First-principles data

CdMnSe2 (Pmm2) | hybrid DFT (HSE06) (remark: not the ground state; without LO-TO splitting) | highest-frequency Γ mode without LO–TO splitting: 235 cm-1
MoTiSiC3 (P3m1) | MACE-MPA-0 (machine-learned potential) (remark: without LO-TO splitting) | highest-frequency Γ mode without LO–TO splitting: 696 cm-1
LaMnGe (P4/nmm) | hybrid DFT (HSE06) (remark: doubtful; without LO-TO splitting) | highest-frequency Γ mode without LO–TO splitting: 191 cm-1
CdHgZn2S4 (P3m1) | DFT (PBEsol) (remark: without LO-TO splitting) | highest-frequency Γ mode without LO–TO splitting: 334 cm-1
Sc6WO12 (R-3), +3.6% shear deformation between [1-100] and [0001] | DFT (PBEsol) (remark: without LO-TO splitting) | highest-frequency Γ mode without LO–TO splitting: 825 cm-1
TiIn (P4/mmm) | PET-OMAD-S (machine-learned potential) (remark: without LO-TO splitting) | highest-frequency Γ mode without LO–TO splitting: 229 cm-1
ZnP2 (P63/mmc) | optB88-vdW (remark: without LO-TO splitting) | highest-frequency Γ mode without LO–TO splitting: 372 cm-1
MgSc2Ag (Fm-3m) | DFT (PBEsol) (remark: without LO-TO splitting) | highest-frequency Γ mode without LO–TO splitting: 269 cm-1
Si6GeC5 (P31m), +1.5% shear deformation between [1-100] and [0001] | hybrid DFT (HSE06) (remark: without LO-TO splitting) | highest-frequency Γ mode without LO–TO splitting: 831 cm-1
WV3C4 (Amm2), at the lattice parameters of WSi3C4 | DFT (r2SCAN) (remark: without LO-TO splitting) | highest-frequency Γ mode without LO–TO splitting: 752 cm-1
InGa2PBi2 (P3m1) | PET-MAD-S 1.6 (machine-learned potential) (remark: without LO-TO splitting) | highest-frequency Γ mode without LO–TO splitting: 325 cm-1
CdB2SiO6 (R-3), at the lattice parameters of CdB2GeO6 | DFT (r2SCAN) (remark: without LO-TO splitting) | highest-frequency Γ mode without LO–TO splitting: 1207 cm-1
VPd2Au (P4/mmm), uniaxially strained by +1.5% along [100] | SevenNet-0 (machine-learned potential) (remark: without LO-TO splitting) | highest-frequency Γ mode without LO–TO splitting: 229 cm-1
Heusler HfPd2Sn (Fm-3m) | optB86b-vdW (remark: without LO-TO splitting) | highest-frequency Γ mode without LO–TO splitting: 145 cm-1
LaAu2Al (R-3m) | DFT (PBEsol) (remark: without LO-TO splitting) | highest-frequency Γ mode without LO–TO splitting: 271 cm-1
Nb2SiP (P4mm) | DFT (PBEsol) (remark: without LO-TO splitting) | highest-frequency Γ mode without LO–TO splitting: 365 cm-1
VCu3 (Fm-3m) | HSEsol (remark: without LO-TO splitting) | highest-frequency Γ mode without LO–TO splitting: 273 cm-1
SrSn2Ge2 (P-3m1) | WC (remark: without LO-TO splitting) | highest-frequency Γ mode without LO–TO splitting: 168 cm-1
MgLaPd2Si (I-4m2) | hybrid DFT (HSE06) (remark: without LO-TO splitting) | highest-frequency Γ mode without LO–TO splitting: 300 cm-1
MgCN2 (I-42d) | DFT (PBEsol) (remark: without LO-TO splitting) | highest-frequency Γ mode without LO–TO splitting: 2101 cm-1
Hf4TaW3Si4 (I-42m) | MACE-MPA-0 (machine-learned potential) (remark: without LO-TO splitting) | highest-frequency Γ mode without LO–TO splitting: 348 cm-1
In3GaS4 (R3m), at the lattice parameters of In3GaSe4 | r2SCAN+D3(BJ) (remark: without LO-TO splitting) | highest-frequency Γ mode without LO–TO splitting: 284 cm-1
LiAgGa2Se3Te (P1) | DFT (r2SCAN) (remark: without LO-TO splitting) | highest-frequency Γ mode without LO–TO splitting: 326 cm-1
Si3Ge11 (R3m) | DFT (PBEsol) (remark: without LO-TO splitting) | highest-frequency Γ mode without LO–TO splitting: 396 cm-1
Hg2CdSeTe2 (Cm) | Stillinger-Weber (force field) (remark: without LO-TO splitting) | highest-frequency Γ mode without LO–TO splitting: 221 cm-1
LuGaAl2O6 (R3m) | DFT (PBEsol) (remark: without LO-TO splitting) | highest-frequency Γ mode without LO–TO splitting: 714 cm-1
WSSe (C2/m) | rVV10 (remark: without LO-TO splitting) | highest-frequency Γ mode without LO–TO splitting: 347 cm-1; vs expt.: WSSe (Janus 2H-type monolayer, P3m1): highest zone-centre phonon 423 cm⁻¹ (monolayer, 10 K, Raman)
HfSeTe (P3m1) | r2SCAN+D3(BJ) (remark: without LO-TO splitting) | highest-frequency Γ mode without LO–TO splitting: 214 cm-1
CaYAgTe3 (Cmcm) | DFT (r2SCAN) (remark: without LO-TO splitting) | highest-frequency Γ mode without LO–TO splitting: 179 cm-1
Cu2PS4 (I-42m), (001)-plane biaxial strain: -1.2% | SevenNet-l3i5 (machine-learned potential) (remark: without LO-TO splitting) | highest-frequency Γ mode without LO–TO splitting: 471 cm-1
ZnBiI (Cmcm), +1.6% uniaxial deformation along [001], cell otherwise fixed | r2SCAN+D3(BJ) (remark: without LO-TO splitting) | highest-frequency Γ mode without LO–TO splitting: 191 cm-1
LiRu2Si (Fm-3m) | hybrid DFT (HSE06) (remark: without LO-TO splitting) | highest-frequency Γ mode without LO–TO splitting: 523 cm-1